Simulation summary

K2TaBr6 (No. 225) by hybrid DFT (HSE06) -> V/N 33.0 Å3/atom
Pd2Sn3 (No. 194) by DFT (PBEsol) -> V/N 21.1 Å3/atom
Co3Mn2Ru2Ni (P-4m2) by DFT (PBEsol) -> V/N 11.1 Å3/atom
ZnRh7 (No. 225) by DFT (PBEsol) -> V/N 13.5 Å3/atom
Pd2NiSn4 (No. 166) by DFT (r2SCAN) -> V/N 20.2 Å3/atom
TiSn3O8 (No. 71) by hybrid DFT (HSE06) -> V/N 11.6 Å3/atom
RuWO5 (Amm2) by PET-OMat-S (machine-learned potential) -> V/N 13.4 Å3/atom
Sb2Se (No. 12) by DFT (PBEsol) -> V/N 30.2 Å3/atom
NaGaHfTe4 (No. 8) by DFT (PBEsol) -> V/N 31.4 Å3/atom
MoGe2 (No. 62) by HSE12 -> V/N 15.4 Å3/atom [measured: volume = 15.65 Å³/atom (diffraction)]
InSbF6 (C2/m), -1.5% uniaxial strain along [100] by DFT (r2SCAN) -> V/N 17.5 Å3/atom
rhombohedral BiAlO3 (R3c), +1.2% uniaxial strain along [11-20] by hybrid DFT (HSE06) -> V/N 11.2 Å3/atom